First-principles data

Crystal	Space group	experimental value	Functional	Computed band gap [eV]
Bi2InNbO7	Imma	Bi2InNbO7 (Fd-3m): band gap = 2.7 eV	HSE06	3.1
TiSiO4	Cmmm	-	HSE06	2.8
ordered BaMg0.125Zn0.875AsF	I-4m2	-	r²SCANh	1.3
Ni3Se8	R-3	-	OFR2	0.0
Na2Sr6Ni	Fm-3m	-	r²SCAN+rVV10	0.0
Ba6SnNb4O18	R-3m	-	HSE06	4.8
Ca2V2O7	C2/m	Ca2V2O7 (P-1): band gap = 2.67 eV (powder, UV-visible absorption edge)	HSE06	4.9
Ag2HgGeTe3S	Cm	-	HSE06	0.8
GaSiSe3	P-31m	-	HSE06	1.6
Sr4HfSn5O16	Cm	-	r²SCANh	3.6
Ag2GeS3	Cc	Ag2GeS3 (Cmc21): band gap = 2.04 eV (powder, UV-vis diffuse reflectance)	HSE06	2.0
Cs12Hg11GeSb12Se36	Cm	-	HSE06	1.8